crystal; space group; case; theory; remark; result; expt.
tetragonal AgInCu; I4mm; on the lattice of CuInSn; DFT-PBE; -; average DOS within approximately ±0.2 eV of the Fermi level 0.342 states/eV per atom; -
monoclinic NiNaS2; C2/c; on the lattice of NaNiSe2; DFT-PBEsol; -; average DOS within approximately ±0.2 eV of the Fermi level 0.697 states/eV per atom; -
BaPdNiAs2; I-4m2; +1% biaxial strain in the (110) plane, other dimensions held; vdW-DF; -; "average DOS within approximately ±0.2 eV of the Fermi level 0.776 states/eV per atom; ΔE vs. the undeformed cell 1.789 meV atom⁻¹; average in-plane stress (σxx + σyy)/2 (tensile > 0) 1.036 GPa"; -
orthorhombic TaSiC2; Pmm2; -; rSCAN; -; "average DOS within approximately ±0.2 eV of the Fermi level 0.303 states/eV per atom; Fermi velocity averaged over the Fermi surface 4.197 10⁵ m/s"; -
hexagonal MnTe; P63/mmc; -; DFT-PBE; doubtful; average DOS within approximately ±0.2 eV of the Fermi level 0.343 states/eV per atom; -
trigonal Al3CuNiPt; P3m1; on the lattice of CoNiCuAl3; DFT-PBE; -; average DOS within approximately ±0.2 eV of the Fermi level 0.228 states/eV per atom; -
hexagonal ReMoS4; P-6m2; on the lattice of MoReSe4; DFT-PBEsol; -; "average DOS within approximately ±0.2 eV of the Fermi level 0.448 states/eV per atom; spin polarization near EF 6.99 %; highest spin moment of any atom 0.310 μ_B"; -
A15 GaMo3; -; +2.4% biaxial strain in the (110) plane; DFT (LDA); -; average DOS within approximately ±0.2 eV of the Fermi level 0.472 states/eV per atom; -
MgInB2C2; Pmm2; -; DFT-PBEsol; -; average DOS within approximately ±0.2 eV of the Fermi level 0.178 states/eV per atom; -
trigonal PdCo2Si6; P-3m1; -; PW91; -; average DOS within approximately ±0.2 eV of the Fermi level 0.249 states/eV per atom; -
rhombohedral PtNi; R-3m; -; vdW-DF-C09; -; "average DOS within approximately ±0.2 eV of the Fermi level 1.569 states/eV per atom; Fermi velocity averaged over the Fermi surface 3.184 10⁵ m/s; spin polarization near EF -62.22 %; highest spin moment of any atom 0.720 μ_B"; Ni0.5Pt0.5 (alloy, Fm-3m): ordered moment = 0.28 μB (for Ni, magnetic diffuse neutron scattering)
tetragonal NiPt2Fe; P4/mmm; +2% biaxial strain in the (110) plane; DFT-r2SCAN; -; "average DOS within approximately ±0.2 eV of the Fermi level 0.571 states/eV per atom; spin polarization near EF -48.58 %; highest spin moment of any atom 3.479 μ_B"; -
B2 LuAu; Pm-3m; -; DFT (LDA); -; "average DOS within approximately ±0.2 eV of the Fermi level 0.487 states/eV per atom; Fermi velocity averaged over the Fermi surface 7.073 10⁵ m/s"; -
trigonal IrOTe; P3m1; -; DFT-PBE; -; "average DOS within approximately ±0.2 eV of the Fermi level 1.171 states/eV per atom; Fermi velocity averaged over the Fermi surface 2.050 10⁵ m/s; polycrystalline shear modulus in the Voigt-Reuss-Hill approximation 9.46 GPa; Hill-averaged Young's modulus 26.96 GPa; single-crystal elastic constant C11 108.5 GPa; single-crystal elastic constant C12 97.00 GPa"; -
orthorhombic ZrHf2Y; Pmm2; +1.2% uniaxial strain along [001]; DFT-PBEsol; -; "average DOS within approximately ±0.2 eV of the Fermi level 0.837 states/eV per atom; Fermi velocity averaged over the Fermi surface 2.799 10⁵ m/s; ΔE vs. the undeformed cell 1.365 meV atom⁻¹; tension-positive uniaxial stress 1.415 GPa"; -
Li2AgSb; Fm-3m; -; DFT-PBEsol; -; "average DOS within approximately ±0.2 eV of the Fermi level 0.293 states/eV per atom; Fermi velocity averaged over the Fermi surface 6.511 10⁵ m/s"; -
AuIn3; C2/m; -; DFT-PBEsol; -; average DOS within approximately ±0.2 eV of the Fermi level 0.412 states/eV per atom; -
tetragonal ordered CdS0.5Se0.5; P4/mmm; -; vdW-DF-C09; doubtful; average DOS within approximately ±0.2 eV of the Fermi level 0.106 states/eV per atom; -
hexagonal TiSTe; P-6m2; -; DFT (LDA); -; "average DOS within approximately ±0.2 eV of the Fermi level 0.827 states/eV per atom; highest spin moment of any atom 0.000 μ_B"; -
γ-CuTi; -; +1.5% uniaxial strain along [110]; WC; -; "average DOS within approximately ±0.2 eV of the Fermi level 0.622 states/eV per atom; Fermi velocity averaged over the Fermi surface 3.761 10⁵ m/s"; -
Ta2VN3; P-6; on the lattice of Ta2NbN3; vdW-DF2; -; average DOS within approximately ±0.2 eV of the Fermi level 0.261 states/eV per atom; -
trigonal InAgOS; P3m1; -; revPBE; -; "average DOS within approximately ±0.2 eV of the Fermi level 0.417 states/eV per atom; Fermi velocity averaged over the Fermi surface 2.814 10⁵ m/s"; -
hexagonal Rh3MnB2C2; P-6m2; -1.2% uniaxial strain along [0001]; DFT-PBE; -; average DOS within approximately ±0.2 eV of the Fermi level 0.282 states/eV per atom; -
Re2SeTe3; P3m1; -; r2SCAN+rVV10; -; "average DOS within approximately ±0.2 eV of the Fermi level 0.454 states/eV per atom; spin polarization near EF 66.50 %; highest spin moment of any atom 1.013 μ_B"; -